DFT results

Crystal; Symmetry; Case; Theory; Remark; Result; measured
InZnNO (100) surface; Pca21; 14.7-Å-thick slab; DFT-HSE06; -; "average nearest-neighbor distance 1.988 Å; slab thickness between the outermost nuclei 12.86 Å; shortest interatomic distance 1.873 Å"; -
Al3GaN2As2; Pm; neutral nitrogen vacancy (VN) (next to 4 Al), supercell size: 32 atoms; DFT-r2SCAN; -; "average outward displacement of the defect's nearest neighbors 0.007 Å; displacement d_max of the most displaced host atom 0.256 Å"; -
SrAg5In; -; (100) film, about 7 Å thick, with Hg for the outermost Ag; DFT-HSE06; doubtful; D(E) averaged from about 0.2 eV below to about 0.2 eV above EF 0.238 states/eV per atom; -
ZrScPSe (11-20) surface; R3m; 5.5-Å-thick slab; DFT-HSE06; -; calculated Eg 0.0 eV; -
KNaPdAs2; Cmcm; -; GW (G0W0 from r2SCAN); -; calculated Eg 1.0 eV; -
MoN; P63/mmc; rhodium atom occupying a molybdenum lattice site (RhMo) (site 1 of 2), 1 in every 16 substituted; DFT-PBEsol; -; substitution energy E_sub 2.1 eV; -
LuYO3; R-3; -; MACE-MPA-0 (machine-learned potential); -; "C44 72.55 GPa; ν_VRH 0.296; polycrystalline longitudinal sound velocity 5.727 km s⁻¹; transverse acoustic velocity vT in polycrystalline form 3.083 km s⁻¹; Debye temperature ΘD from the average sound velocity 422.6 K"; -
Al3AuLa3Si2; P-62m; -; DFT-r2SCAN; -; "lattice parameter along the a axis 7.292 Å; cell parameter along the c axis 4.434 Å; mass density 6.106 g/cm³; average nearest-neighbor distance 2.890 Å; average distance d_avg from Au to the 9 nearest atoms 2.865 Å"; -
NbMoVS6; Cm; sheet, 2L; DFT (LDA); -; D(E) averaged from about 0.2 eV below to about 0.2 eV above EF 0.428 states/eV per atom; -
Ag4TeO4S; P213; zinc atom occupying a silver lattice site (ZnAg) (3-fold site), 1 in every 16 substituted; vdW-DF2; doubtful: it includes the strain energy of another functional's geometry; substitution energy E_sub -0.5 eV; -
Hf3Ti4N7; R-3m; -; DFT-r2SCAN; -; E_f -1.9 eV atom⁻¹; -
Y2GaTe; Cmcm; (001) surface, 6.2 Å film; DFT-HSE06; -; E_vac − EF 2.9 eV; -
Ir6FeTa; Pmma; -; DFT-r2SCAN; not the ground state; atomic volume 14 Å³ per atom; -
Ti2CaO4; Cmcm; tantalum atom occupying a titanium lattice site (TaTi), 1 in every 12 substituted; r2SCAN+SOC; -; D(E) averaged from about 0.4 eV below to about 0.4 eV above EF 0.416 states/eV per atom; -
zinc-blende BeS; -; cobalt atom occupying a beryllium lattice site (CoBe), 1 in every 27 substituted; PBEsol+SOC; doubtful; calculated max. energy gap near EF 1.145 eV; undoped BeS (F-43m): band gap = 5.5 eV
CsBr3; R-3m; -; r2SCAN+D3(BJ)-ATM+SOC; doubtful: it includes the strain energy of another functional's geometry; E_f -1.3 eV atom⁻¹; CsBr3 (Pnma): formation enthalpy = -432.6 kJ/mol, or -1.121 eV/atom (298.15 K, National Bureau of Standards evaluation of measurements)
GaZn3Ag4Ba2; P-4m2; neutral silver vacancy (VAg) (site 1 of 3), supercell size: 30 atoms; DFT-r2SCAN; -; D(E) averaged from about 0.4 eV below to about 0.4 eV above EF 0.520 states/eV per atom; -
WLuO4 (010) surface; P2/c; 16.4-Å-thick slab; DFT-r2SCAN; -; E_vac − EF 3.6 eV; -
AlAg4Au (100) surface; Cmmm; 7.8-Å-thick slab; DFT-PBEsol; -; surface formation energy 1.2 J m⁻²; -
UBC; Cmcm; -; PBEsol+SOC; -; D(E) averaged from about 0.2 eV below to about 0.2 eV above EF 1.480 states/eV per atom; -
Ag3Te (0001) surface; P63/mmc; 7.1-Å-thick slab; DFT-HSE06; doubtful; E_vac − EF 4.1 eV; -
chalcopyrite MgGeAs2; -; ruthenium atom occupying a germanium lattice site (RuGe), 1 in every 8 substituted; HISS+SOC; -; "calculated max. energy gap near EF 1.436 eV; calculated energy gap between occupied and unoccupied states 1.436 eV"; -
CuCo2Y5; Fmmm; neutral copper vacancy (VCu), supercell size: 32 atoms; DFT-r2SCAN; -; D(E) averaged from about 0.4 eV below to about 0.4 eV above EF 1.038 states/eV per atom; -
ZnSiO3; R3c; -; DFT (LDA); -; electron effective mass m* 0.34 mₑ; -